DFT results

K4ScCr2F12 (I41md)
functional: r2SCAN meta-GGA
calculated density: 3.13 g/cm³
ΔE vs. competing phases: 45 meV/atom
E_coh per atom: 4.61 eV atom⁻¹

SbBrCl2 (Pnma, orthorhombic)
functional: r2SCAN+D4
calculated smallest valence-to-conduction band separation at the same k-point: 3.86 eV

Lu-Fe-Al compound LuFe4Al8 (I4/mmm, tetragonal)
functional: r2SCAN meta-GGA
cell volume per atom: 14 Å3/atom
expt.: volume = 14.77 Å³/atom (diffraction)

RbVBr3 (rubidium vanadium bromide) (P63/mmc, hexagonal)
functional: r2SCAN+U+rVV10
formation energy per atom: -1.6 eV atom⁻¹

KSiF5·H2O (Cm, monoclinic), gap: HSE06
functional: the Bethe-Salpeter equation (on r2SCAN's bands, from HSE06's gap)
optical gap (first bright exciton, based on the HSE06 fundamental gap): 7.91 eV

SrZn2As2 (strontium zinc arsenide) (P-3m1, trigonal)
functional: r2SCANh
magnetic moment per atom: 0.0 μB/atom

LiCN (Pnma, orthorhombic)
functional: GGA-PBE
calculated smallest valence-to-conduction band separation at the same k-point: 5.76 eV

NpZrB4 (P6/mmm)
functional: r2SCAN meta-GGA
cell volume per atom: 11 Å3/atom

CuF2 (Pna21)
functional: r2SCAN+D4
magnetic moment per atom: 0.0 μB/atom

La-Au-Al compound LaAu2Al3 (P6/mmm, hexagonal)
functional: GGA-PBE
cell volume per atom: 20 Å3/atom

Lu-Mg-Al compound LuMgAl (P-62m, hexagonal), non-spin-polarized
functional: r2SCAN meta-GGA
calculated density: 5.60 g/cm³
E_coh per atom: 3.50 eV atom⁻¹
DOS(EF): 0.178 per eV per atom

WMoC (tungsten molybdenum carbide) (P31m, trigonal)
functional: r2SCAN meta-GGA
energy released upon reaction with solid Fe: 0.00 eV atom⁻¹
relative mass increase Δm/m0 for the first Fe uptake step: 0.0 %